Calculated properties

Calculations on MgMoO₄ (P4̄2₁m) (gap: HSE06, wavelength: 589, thickness: 500) with r2SCAN with independent particles and HSE06's gap, at 589 nm yield a refractive index n (λ = 589 nm) of 2.42 and a birefringence at a wavelength of 589 nm of 0.194. When MgMoO4 (C2/m) is measured, the refractive index is 1.83 (powder, at 589 nm, middle principal value, grain immersion in white light).

Calculations on MgNiO3 (R-3) (gap: HSE06, wavelength: 589, thickness: 500) with r2SCAN with independent particles and HSE06's gap, at 589 nm (remark: on HSE06's gap) yield a refractive index n (λ = 589 nm) of 2.81 and a birefringence at a wavelength of 589 nm of 0.215.

With PBE with independent particles and HSE06's gap, at 589 nm, we obtain for Cl₂IK (R3̄m) (gap: HSE06, wavelength: 589, thickness: 500) a refractive index n (λ = 589 nm) of 1.81 and a birefringence at a wavelength of 589 nm of 0.784.

Calculations on LaN₂NbS (P4mm) (gap: HSE06, wavelength: 589, thickness: 500) with PBE with independent particles and HSE06's gap, at 589 nm (remark: on HSE06's gap) yield a refractive index n (λ = 589 nm) of 3.63 and a birefringence at a wavelength of 589 nm of 0.678.

With r2SCAN with independent particles and HSE06's gap, at 589 nm, we obtain for Br₂NbO (C2) (gap: HSE06, wavelength: 589, thickness: 500) a refractive index n (λ = 589 nm) of 2.61 and a birefringence at a wavelength of 589 nm of 0.650.

Calculations on K2Na2BeP2 (R-3m) (gap: HSE06, wavelength: 589, thickness: 500) with r2SCAN with independent particles and HSE06's gap, at 589 nm yield a refractive index n (λ = 589 nm) of 2.49 and a birefringence at a wavelength of 589 nm of 0.421.

Calculations on BeMoN₄Sr₂ (I4̄) (gap: HSE06, wavelength: 589, thickness: 500) with PBE with independent particles and HSE06's gap, at 589 nm yield a refractive index n (λ = 589 nm) of 2.68 and a birefringence at a wavelength of 589 nm of 0.168.

With r2SCAN with independent particles and HSE06's gap, at 589 nm, we obtain for antiferroelectric CNNa (gap: HSE06, wavelength: 589, thickness: 500) a refractive index n (λ = 589 nm) of 1.55 and a birefringence at a wavelength of 589 nm of 0.243. As measured, CNNa (B1, Fm-3m) has a refractive index of 1.452 (at 589 nm).

Calculations on wolframite-type O₄ScTa with r2SCAN with independent particles and HSE06's gap, at 589 nm yield a refractive index n (λ = 589 nm) of 2.12.

Calculations on BeNa₂P₂Rb₂ (R3̄m) (gap: HSE06, wavelength: 589, thickness: 500) with r2SCAN with independent particles and HSE06's gap, at 589 nm yield a refractive index n (λ = 589 nm) of 2.54 and a birefringence at a wavelength of 589 nm of 0.402.

With r2SCAN with independent particles and LDA's gap, at 589 nm, we obtain for CaIn2S4 (P-3m1) (gap: own, wavelength: 589, thickness: 500) a refractive index n (λ = 589 nm) of 2.76 and a birefringence at a wavelength of 589 nm of 0.140.